* Ce4Te3S4 in C2/m: r2SCAN+rVV10 (remark: the magnetic order is undecided) magnetic moment 0.00 μB per atom
* tetragonal ZrTa2Al4 intermetallic in I4/mmm, tetragonal: r2SCAN magnetic moment 0.00 μB per atom
* MnHf14ZrO32 in P1: r2SCAN (remark: the magnetic order is undecided) magnetic moment 0.06 μB per atom
* orthorhombic BeHfTe (beryllium hafnium telluride) in Cmcm, orthorhombic: r2SCAN+rVV10 magnetic moment 0.00 μB per atom
* monoclinic Cu4GeS4 in P2_1/c, monoclinic: HSE06 magnetic moment 0.00 μB per atom
* Y2CrSbO7 in Imma: r2SCAN (remark: the magnetic order is undecided) magnetic moment 0.27 μB per atom; vs experiment: Y2CrSbO7 (pyrochlore, Cr/Sb disordered, Fd-3m): saturation moment per atom = 0.2355 μB (powder, in a saturating field, SQUID magnetometry)
* rhombohedral BaCu4P2 (barium copper phosphide) in R-3m, rhombohedral: r2SCAN magnetic moment 0.00 μB per atom
* triclinic Cu8NiGa7O16 (copper nickel gallium oxide) in P1, triclinic: r2SCAN magnetic moment 0.09 μB per atom
* Sr7LaBi16O48 in P-31m: HSE06 magnetic moment 0.00 μB per atom
* chalcopyrite-type CuPN2: r2SCAN+rVV10 magnetic moment 0.00 μB per atom
* NiSi35C36 in P3m1: r2SCAN (remark: the magnetic order is undecided) magnetic moment 0.03 μB per atom
* orthorhombic ZrGa2 intermetallic in Cmmm, orthorhombic: r2SCAN+rVV10 magnetic moment 0.00 μB per atom
* Mg8AlSb7F40 in P1: r2SCAN magnetic moment 0.00 μB per atom
* triclinic Zr15VO32 (zirconium vanadium oxide) in P1, triclinic: r2SCAN0 (remark: the magnetic order is undecided) magnetic moment 0.02 μB per atom
* monoclinic aluminum tantalate in C2/m, monoclinic: r2SCAN+rVV10 magnetic moment 0.00 μB per atom
* triclinic Cd15Be8ZrO24 (cadmium beryllium zirconium oxide) in P1, triclinic: r2SCAN magnetic moment 0.00 μB per atom
* PbS in Cmcm: r2SCAN+rVV10 magnetic moment 0.00 μB per atom
* SrSn3O4 in P-62c: HSE06 magnetic moment 0.00 μB per atom
* rhombohedral UZrC2 (uranium zirconium carbide) in R-3m, rhombohedral: r2SCAN magnetic moment 0.00 μB per atom
* tetragonal silicon disulfide in I-42d, tetragonal: B3LYP magnetic moment 0.00 μB per atom
* orthorhombic AgAl16Ti7O40 (silver aluminum titanium oxide) in Fmm2, orthorhombic: r2SCAN magnetic moment 0.00 μB per atom
* tetragonal Mg3Zn12SiTe16 in I-4m2, tetragonal: r2SCAN magnetic moment 0.00 μB per atom
* orthorhombic LiLaAl intermetallic in Imma, orthorhombic: r2SCAN (remark: the magnetic order is undecided) magnetic moment 0.09 μB per atom
* Gd2O2(SeO4) in I-42m: r2SCAN magnetic moment 0.00 μB per atom